DFT results

## Zr5NiSb9 (P4/n)
r2SCAN meta-GGA results
theoretical band-gap energy (incl. SOC): 0.00 eV

## LaCuIn6 (P4/mmm)
r2SCAN meta-GGA results
Im ε_inter at ħω = 3 eV: 16
Im ε_inter at ħω = 5 eV: 4.3

## Ca4GeSb (P4/mmm)
r2SCAN meta-GGA results
elastic constant C11: 68.8 GPa
elastic constant C12: 29.8 GPa
elastic constant C13: 15.9 GPa
elastic constant C33: 81.7 GPa
elastic constant C44: 19.3 GPa
elastic constant C66: 33.7 GPa

## YbCd4O(BO3)3 (Cm)
r2SCAN meta-GGA results
electron effective mass: 44.00 m₀

## CrMnCo2 (P4/mmm)
r2SCAN meta-GGA results
σ_abs/V for a small spherical nanoparticle in water at λ = 400–700 nm: 8.8 μm²/μm³
σ_abs/V for a small spherical nanoparticle in water at λ = 700–1350 nm: 5.4 μm²/μm³

## YZnAsO (R-3m)
HSE06 hybrid DFT results
theoretical VBM–CBM gap: 1.48 eV
experimental value: YZnAsO (P4/nmm): band gap 1.9 eV (optical)

## HfRuPdGa (I-4m2)
r2SCAN meta-GGA results
CIE L*: 75
CIELAB a*: -1
b* (CIELAB color): 2
CIELAB chroma C*: 2

## NaCoMnCl6 (C2/c)
r2SCAN+U results
electron effective mass: 8.50 m₀

## Ag5Se2F2 (C2/m)
r2SCAN meta-GGA results
silver 4d density of states at the Fermi energy per eV per silver atom: 0.081
selenium 4p density of states at the Fermi energy per eV per selenium atom: 0.36
fluorine 2p density of states at the Fermi energy per eV per fluorine atom: 0.027

## CsNaPuF6 (P-31c)
r2SCAN+U results
spin splitting between the valence band edges: 2.06 eV
opposite-spin conduction band edge above the CBM: 0.98 eV

## Na2MgMn2O6 (R-3)
r2SCAN+U results
mean-field estimate of the ordering temperature: 68 K
Weiss temperature θW: 68 K

## Sr4Pd3In (Pmm2)
r2SCAN meta-GGA results
dip position in the reflection spectrum: 440 nm
reflectance at the dip: 40 %

## Ni4B2S6O25 (P-3)
r2SCAN+U results
Pugh ratio (K/G): 1.40
speed of longitudinal sound waves: 6.25 km/s
sound velocity vT (shear mode): 3.78 km/s
mean sound velocity vm: 4.18 km/s
characteristic Debye temperature Θ: 559 K
minimum phonon thermal conductivity: 1.6 W/mK

## Zr2Rh2Ag (P4/mbm)
r2SCAN meta-GGA results
CIE L*: 74
CIELAB a*: 2
b* (CIELAB color): 0.00
CIELAB chroma C*: 2

## TaNb5 (Cmmm)
r2SCAN meta-GGA results
Im ε_inter at ħω = 0.5 eV: 17
Im ε_inter at ħω = 0.75 eV: 7.3
Im ε_inter at ħω = 1 eV: 7.7
Im ε_inter at ħω = 1.25 eV: 10
Im ε_inter at ħω = 1.5 eV: 12
Im ε_inter at ħω = 2 eV: 15

## MnHCO3 (P21/c)
HSE06 hybrid DFT results
theoretical smallest direct gap: 3.16 eV